DFT results

| Formula | Symmetry | System | Method | Remark | Result | observed |
|---|---|---|---|---|---|---|
| Nb₂AgCo₃ | R-3m | - | DFT (r2SCAN) | doubtful: the average over energy may be far from the value at the Fermi level itself, and can even change the other way | density of states within about 0.2 eV of the Fermi energy 1.414 states/eV per atom | - |
| Hf₄Ti₂SiGe₃ | Amm2 | -1.2% uniaxial deformation along [100] | DFT (r2SCAN) | - | density of states within about 0.2 eV of the Fermi energy 0.711 states/eV per atom; E_strain 1.426 meV atom⁻¹; uniaxial stress (tension positive) -2.286 GPa | - |
| NiAs-type IrSn | - | biaxial ε∥ = -1.5%, (11-20) plane | DFT-PBEsol | - | density of states within about 0.2 eV of the Fermi energy 0.414 states/eV per atom; average electron speed at the Fermi level 7.443 10⁵ m/s; E_strain 7.208 meV atom⁻¹; direction-averaged in-plane stress σip (positive for tension) -3.593 GPa | - |
| MnRh5Cu2 | I4/mmm | +0.8% biaxial strain in the (100) plane | DFT-PBEsol | - | density of states within about 0.2 eV of the Fermi energy 0.991 states/eV per atom; degree of spin polarisation around EF 24.96 %; highest spin moment of any atom 2.432 μ_B; E_strain 1.789 meV atom⁻¹; direction-averaged in-plane stress σip (positive for tension) 2.674 GPa | - |
| PuPd | Pnma | - | PBEsol+SOC | - | density of states within about 0.2 eV of the Fermi energy 3.071 states/eV per atom; highest spin moment of any atom 4.783 μ_B; max. abs. orbital moment on a single atom 2.788 μ_B | - |
| Ni₂B | I4/mcm | +1% uniaxial deformation along [001] | TPSS | - | density of states within about 0.2 eV of the Fermi energy 0.593 states/eV per atom | - |
| Pd₂NiGe₄ | R-3m | - | DFT (r2SCAN) | - | density of states within about 0.2 eV of the Fermi energy 0.374 states/eV per atom | - |
| AlB2-type CrB₂ | - | - | HSEsol | - | density of states within about 0.2 eV of the Fermi energy 0.172 states/eV per atom; degree of spin polarisation around EF 17.36 %; highest spin moment of any atom 2.350 μ_B | ordered moment 0.5 μB (for Cr, in a cycloidal order, by neutron scattering, on a very thin sample) |
| Pb₂Ge₃C | Cm | at a pressure of 8 GPa | LAK | - | density of states within about 0.2 eV of the Fermi energy 0.069 states/eV per atom | - |
| rocksalt CdO | - | -1.5% uniaxial deformation along [001] | optB88-vdW | - | density of states within about 0.2 eV of the Fermi energy 0.219 states/eV per atom; average electron speed at the Fermi level 2.123 10⁵ m/s; E_strain 1.348 meV atom⁻¹; uniaxial stress (tension positive) -2.078 GPa | - |
| Fe₂Sb₃ | R-3c | biaxial ε∥ = +1.5%, (0001) plane | BLYP | - | density of states within about 0.2 eV of the Fermi energy 0.757 states/eV per atom; degree of spin polarisation around EF -24.49 %; highest spin moment of any atom 0.698 μ_B | - |
| Y₃IrAl₃SnGe | P-6 | +1.5% uniaxial deformation along [11-20] | DFT (r2SCAN) | - | density of states within about 0.2 eV of the Fermi energy 0.254 states/eV per atom; E_strain 1.710 meV atom⁻¹; uniaxial stress (tension positive) 1.784 GPa | - |